{"compound": "SbN₉", "space_group": "R3̄", "system": "external pressure of 2 GPa", "method": "rVV10", "calculated smallest direct gap [eV]": 2.432}
{"compound": "AlNb₂Ti", "space_group": "P4₂/mmc", "method": "optB88-vdW", "remark": "doubtful: it includes the strain energy of another functional's geometry", "formation energy [eV per atom]": -0.19}
{"compound": "HgBeGeTe₄", "space_group": "I4̄", "method": "HISS", "mean electron effective mass [electron masses]": 0.25}
{"compound": "Nb11Os", "space_group": "Immm", "method": "r2SCAN+SOC", "volume [Å³ per atom]": 17.6}
{"compound": "Zn₄HgTe₄S", "space_group": "I4̄", "method": "DFT-r2SCAN", "elastic constant C33 [GPa]": 72.50, "elastic constant C44 [GPa]": 32.33, "highest zone-centre vibration of the computed cell [cm⁻¹]": 276.8, "energy of mixing from HgZn4S5 and HgZn4Te5 in the I-4 structure [meV/atom]": 15.35, "Poisson's ratio (Hill average)": 0.299, "longitudinal speed of sound in a polycrystal [km/s]": 3.727}
{"compound": "GeS2", "space_group": "I-42d", "method": "DFT-HSE06", "volume [Å³ per atom]": 24.6, "experiment": "volume = 22.88 Å³/atom (diffraction)"}
{"compound": "Zn₂NaKP₂", "space_group": "P4mm", "system": "constrained to the RbNaZn₂P₂ lattice", "method": "DFT-PBEsol", "lowest optical phonon at the zone centre (negative if imaginary) [cm⁻¹]": 93.30}
{"compound": "ordered PbSe₀.₇₅S₀.₂₅", "space_group": "Cm", "method": "PET-OMat-S (machine-learned potential)", "formation energy [eV per atom]": -0.41}
{"compound": "Pb3SnSe3S", "space_group": "Cm", "method": "DFT-r2SCAN", "highest zone-centre vibration of the computed cell [cm⁻¹]": 177.5, "energy of mixing from Pb3SnS4 and Pb3SnSe4 in the C2/m structure [meV/atom]": 3.551}
{"compound": "VP₄", "space_group": "C2/c", "method": "PET-OMat-S (machine-learned potential)", "lowest optical phonon at the zone centre (negative if imaginary) [cm⁻¹]": 133.3}
{"compound": "LaPbSbO6", "space_group": "P312", "method": "DFT-PBEsol", "formation energy [eV per atom]": -1.89}
{"compound": "MgSb₄O₈", "space_group": "P1̄", "system": "constrained to the MgBi₄O₈ lattice", "method": "DFT-r2SCAN", "mean distance to the nearest neighbour [Å]": 2.053, "mean distance from the Sb site to its 6 nearest neighbours [Å]": 2.329}
{"compound": "GaCu₂Ti", "space_group": "F4̄3m", "method": "DFT-PBEsol", "density of states within about 0.2 eV of the Fermi level [states/eV per atom]": 0.510, "mean Fermi velocity [10⁵ m/s]": 3.807, "shear modulus (Hill average) [GPa]": 44.69, "Young's modulus (Hill average) [GPa]": 121.5, "Drude plasma energy (mean over directions) [eV]": 4.337, "resistivity times mean free path, ρλ (mean over directions) [10⁻¹⁶ Ω m²]": 11.35}
{"compound": "Ba₃Sb₂O₈", "space_group": "R3̄m", "system": "+1.2% equibiaxial strain in (0001)", "method": "PET-OMat-S (machine-learned potential)", "remark": "without LO-TO splitting", "highest zone-center phonon frequency [cm⁻¹]": 752}
{"compound": "Ga3BP4", "space_group": "P-4m2", "method": "OFR2", "volume [Å³ per atom]": 17.7}
{"compound": "In₂KCsO₂", "space_group": "Cm", "system": "under +3.6% shear between [001] and [010]", "method": "DFT-HSE06", "remark": "without LO-TO splitting", "highest zone-center phonon frequency [cm⁻¹]": 397}
{"compound": "Al₃CuTi", "space_group": "I4mm", "method": "rev-vdW-DF2", "remark": "doubtful: the average over energy may be far from the value at the Fermi level itself, and can even change the other way", "density of states within about 0.2 eV of the Fermi level [states/eV per atom]": 0.418}
{"compound": "Pt₄Zn₃Nb", "space_group": "I4/mmm", "method": "DFT-PBEsol", "longitudinal speed of sound in a polycrystal [km/s]": 4.435, "transverse speed of sound in a polycrystal [km/s]": 2.043, "elastic Debye temperature [K]": 279.8}
{"compound": "TlK₂RbBr₄", "space_group": "P2/m", "method": "DFT-r2SCAN", "static dielectric constant": 7.5}
{"compound": "ZnRbSb", "space_group": "P6̄m2", "method": "PET-OMat-S (machine-learned potential)", "volume [Å³ per atom]": 34.9}
{"compound": "ordered Sr₀.₅Ca₀.₅O", "space_group": "R3̄m", "method": "DFT-r2SCAN", "lattice constant a [Å]": 3.526, "lattice constant c [Å]": 17.33, "density [g/cm³]": 4.264, "mean distance to the nearest neighbour [Å]": 2.473, "shortest distance from Ca to its first shell of neighbours [Å]": 2.449, "longest distance from Ca to its first shell of neighbours [Å]": 2.449}
{"compound": "ordered ScSe₀.₅Te₀.₅", "space_group": "R3̄m", "method": "DFT-HSE06", "elastic Debye temperature [K]": 288.5}
{"compound": "Ga2O3", "space_group": "R3m", "system": "-1.5% biaxial strain in the (0001) plane", "method": "DFT-PBEsol", "energy relative to the unstrained cell [meV/atom]": 7.432, "mean in-plane stress, positive in tension [GPa]": -7.683}
{"compound": "AlGaB₂As₄", "space_group": "Amm2", "method": "DFT-r2SCAN", "mean electron effective mass [electron masses]": 0.23}